Computed values

Crystal & Symmetry & System & Theory & Remark & Result & measured \\
\hline
alpha-Sn & - & at 2 GPa & r²SCAN & - & volume per atom 34 Å³ per atom & Sn (Fd-3m) at ambient pressure: volume 34.19 Å³/atom (diffraction) \\
ordered Sc$_{0.5}$Al$_{0.5}$N & Pmc2$_{1}$, no. 26 & +1.5% [010] uniaxial strain, lateral dimensions fixed & HSE06+BSE & - & n at 589 nm including e–h interaction 2.510 & - \\
Zn$_{2}$HgMg$_{2}$O$_{5}$ & R3m, no. 160 & at 12 GPa & r2SCAN+D3(BJ) & - & calculated bandgap energy 0.3 eV & - \\
Zn$_{2}$CdSeTe$_{2}$ & P2, no. 3 & uniaxial strain ε = +2.4% along [010] & Stillinger-Weber (force field) & doubtful: it relaxed to a cell whose proportions differ from the given one's by over 8% & strain-induced change in total energy 2.657 meV per atom; uniaxial tensile stress (negative in compression) 1.342 GPa & - \\
NiCoRh$_{4}$La$_{2}$B$_{2}$ & I4/mmm, no. 139 & - & PBEsol+DMFT & - & calculated bandgap energy 0.0 eV & - \\
CuAu-ordered InCuSe$_{2}$ & - & - & r²SCAN & - & ΔE$_{f}$ -0.6 eV per atom & InCuSe2 (I-42d): formation enthalpy -200 kJ/mol \\
Pt3HgO6 & Cmmm & - & r²SCAN & without LO-TO splitting & ω$_{max}$(Γ) 675 cm⁻¹ & - \\
V2Al3 & C2/m & - & r²SCAN & - & electrical resistivity at 300 K 16 micro-ohm cm & - \\